Simulation summary

We ran BEEF-vdW, with its ensemble's spread on Hf3Ge2 (#127) and found that its formation energy is -0.65 eV/atom. When fluorite-type SrF2 is calculated with GGA-PBE, the lattice constant a is 5.857 Å. Experimentally, it has a = 5.792 Å (cubic). When Ruddlesden-Popper Sr2TiO4 is calculated with r2SCAN0, the lattice constant a is 3.865 Å and the lattice constant c is 12.523 Å. In experiments on Sr2TiO4 (I4/mmm), a = 3.89, c = 12.609 Å (tetragonal Ruddlesden-Popper n=1, ceramic, powder XRD). We ran r²SCAN on lorándite TlAsS2 and found that its volume is 27.1 Å³/atom. When TlAsS2 (P21/c) is measured, the volume is 25.76 Å³/atom (diffraction). We ran optB88-vdW on K2Cd(CN)4 (Fd-3m) and found that its bulk modulus is 18 GPa. When IrSe2 (#62) is calculated with r2SCAN0, the formation energy is -0.57 eV/atom. We ran B3LYP on LiMgPO4 (#62) and found that its calculated band gap is 7.82 eV. We ran r2SCAN0 on ulexite (NaCaB5O6(OH)6·5H2O) and found that its bulk modulus is 39 GPa.